Calculated properties

Experiment gives unstrained Al2Ru (Fddd) a density of 6.206 g/cm³ (X-ray). According to PBEsol, Al$_2$Ru (I4/mmm) (-0.5% biaxial strain in the (001) plane) has a unit-cell edge length a of 3.111 Å, a c-axis lattice parameter of 8.464 Å, a theoretical density of 6.284 g/cc, an average distance from each atom to its closest neighbor of 2.579 Å, a shortest Ru nearest-neighbour distance of 2.579 Å and a longest Ru bond length in the first coordination shell of 3.111 Å. At the SevenNet-l3i5 (machine-learned potential) level, MoRu$_3$ (P6$_3$/mmc) (-1.5% biaxial strain in the (0001) plane) shows a mean atomic volume of 14.1 Å3/atom. According to PBE, LiMn$_2$S$_4$ (Fd$\bar{3}$m) has a maximum atom-resolved spin moment of 2.478 μB. According to PBE, Fe$_3$Hf$_9$PW (P6$_3$/mmc) has a total magnetic moment per atom of 0.00 μB/atom. According to rev-vdW-DF2, ScGe2SbTe5 (P3m1) has a mean atomic volume of 29.2 Å3/atom. According to PET-OMAD-S (machine-learned potential), Cd3Zn3S5Te (P3m1) has a mean atomic volume of 23.3 Å3/atom. At the PBEsol level, Cu6InAuS4 (R-3) (-1% biaxial strain in the (10-10) plane) (remark: doubtful) shows a N(E) within ~0.4 eV of E$_F$ of 0.224 states/eV per atom. At the PET-OMat-S (machine-learned potential) level, a two-dimensional crystal of ordered MoS$_{0.5}$Se$_{1.5}$ (+3.2% uniaxial strain along a shortest lattice vector, other dimensions held) shows an energy relative to the unstrained structure of 9.776 meV atom⁻¹ and an in-plane uniaxial stress (+ tensile, − compressive) of 3.042 N/m. According to rSCAN, Ba$_2$O$_6$RuTa (P4/mmm) (remark: doubtful: it includes the strain energy of another functional's geometry) has a formation energy of -2.76 eV/atom. At the PET-OMat-S+D3(BJ) (machine-learned potential) level, ordered W$_{0.5}$Mo$_{0.5}$S$_{1.5}$Te$_{0.5}$ (P3m1) (+1.5% biaxial strain in the (0001) plane) (remark: without LO-TO splitting) shows a maximum zone-center phonon frequency (no LO-TO splitting) of 442 cm^-1. According to LDA, Na$_2$O$_4$SnZn (C2/m) has a calculated energy gap of 1.78 eV. Experimentally, unstrained Bi7Cs3Se12 (Cm) has a volume of 33.29 Å³/atom (293 K, diffraction). According to PBEsol, Bi$_7$Cs$_3$Se$_{12}$ (Cm) (+2% uniaxial strain along [100]) has a mean atomic volume of 32.8 Å3/atom. According to PBE, GaHgSe$_2$ (I$\bar{4}$2m) has a theoretical density of 6.896 g/cc, an average distance from each atom to its closest neighbor of 2.628 Å, a unit-cell edge length a of 6.900 Å, a c-axis lattice parameter of 8.664 Å and a mean distance between the Hg site and its first-shell neighbors of 3.139 Å. According to PBEsol, AgK$_5$Se$_3$ (P$\bar{6}$2m) (+1.5% biaxial strain in the (0001) plane, other dimensions held) (remark: without LO-TO splitting) has a maximum zone-center phonon frequency (no LO-TO splitting) of 165 cm^-1. According to PBEsol, ordered Mg$_{0.5}$Zn$_{0.5}$WO$_4$ (P2) (-2% biaxial strain in the (001) plane) (remark: doubtful) has a hole eff. mass (directional harmonic avg.) of 2.181 m_0. According to PBE+D4, ordered In$_{0.5}$Ga$_{0.5}$Se (R3m) has a lowest Γ-point phonon frequency excluding acoustic modes (imaginary reported as negative) of 40.23 cm^-1.